Simulation summary

GFN1-xTB (tight binding) run on Ga4AlAs5 [Cm, No. 8] (remark: without LO-TO splitting) finished: top optical phonon = 325 cm-1
SCAN run on Sr2ZrTiO6 [Fm-3m, No. 225], constrained to the Ba2ZrTiO6 lattice finished: mean electron mass = 0.70 m_e
MACE-MPA-0 (machine-learned potential) run on Cd2HgS2Se [Cm, No. 8] finished: energy of formation = -0.5 eV/atom
HSE06@PBE run on TlI [F-43m, No. 216] finished: calculated smallest direct gap = 3.381 eV; vs experimental value: TlI (Cmcm): band gap = 2.79 eV
CHGNet 0.3.0 (machine-learned potential) run on Mg2CdHg3O6 [R3, No. 146], (0001) in-plane biaxial strain of +2% finished: energy relative to the unstrained cell = 4.169 meV/atom, mean in-plane stress, positive in tension = 2.105 GPa
SevenNet-l3i5 (machine-learned potential) run on Ir2PtRuSi4 [Pm, No. 6] finished: volume = 14 Å³/atom
vdW-DF2 run on VAsO5 [P-1], +3% biaxial strain in the (001) plane finished: energy relative to the unstrained cell = 9.874 meV/atom, mean in-plane stress, positive in tension = 3.221 GPa
DFT (PBEsol) run on YScGaN3 [P3m1, No. 156] finished: elastic Debye temperature = 558.3 K
DFT (PBE) run on B2 RhFe [Pm-3m] finished: volume = 14 Å³/atom; vs experimental value: volume = 13.41 Å³/atom (diffraction)
DFT-LDA run on MgZnSi2As4 [I-4, No. 82] finished: hole mass (harmonic mean over directions) = 0.170 m_e
DFT (PBEsol) run on AlCoPtNi [Pmmm, No. 47], uniaxial strain ε = -1% along [001] finished: volume = 12 Å³/atom
DFT (PBEsol) run on SiSn [Pmma, No. 51], (001) in-plane biaxial strain of -0.8% finished: longest distance from Si to its first shell of neighbours = 2.581 Å, strain normal to the (001) plane = 0.699 %
PET-OMAD-S+D3(BJ) (machine-learned potential) run on Zn7S5Se2 [I-4m2], +1.12% shear strain between [001] and [100] finished: energy relative to the unstrained cell = 0.338 meV/atom, shear stress = 0.494 GPa
HSE06 hybrid DFT run on hexagonal perovskite RbNiCl3, (0001) in-plane biaxial strain of -1% finished: calculated band gap = 3.9 eV
r²SCAN+rVV10 run on NiO2 [P63/mmc, No. 194] (remark: doubtful: it includes the strain energy of another functional's geometry) finished: energy relative to the I4/m structure = -26.97 meV/atom
r2SCAN meta-GGA run on GeTi3O8 [P312, No. 149], uniaxial strain ε = -4.5% along [0001] finished: volume = 23 Å³/atom